[DFT-r2SCAN] tungsten monoboride (WB) in P-6m2, hexagonal: theoretical bandgap = 0.00 eV; vs lab value: WB (Cmcm): band gap 0 eV (a metal, no gap)
[DFT (LDA)] HfSiC₂ in P3m1, trigonal (remark: doubtful: it includes the strain energy of another functional's geometry): E_form = -0.03 eV per atom
[DFT (LDA)] Sc₃PbC in Pm-3m, cubic: theoretical bandgap = 0.00 eV
[DFT-PBE] ScInAlN₃ in P3m1, trigonal: CBM effective mass = 0.53 m_e
[DFT-r2SCAN] LiPt in P-6m2, hexagonal: volume per atom = 13.6 A^3/atom; vs lab value: volume 13.62 Å³/atom (diffraction)
[DFT-PBEsol] InBN₂ in P-4m2, tetragonal, -2% biaxial strain in the (001) plane: volume per atom = 9.7 A^3/atom
[RPBE] diamond-cubic germanium, at 2 GPa: theoretical bandgap = 0.00 eV
[DFT-PBE] hexagonal titanium diboride: volume per atom = 8.6 A^3/atom; vs lab value: volume 8.59 Å³/atom (diffraction)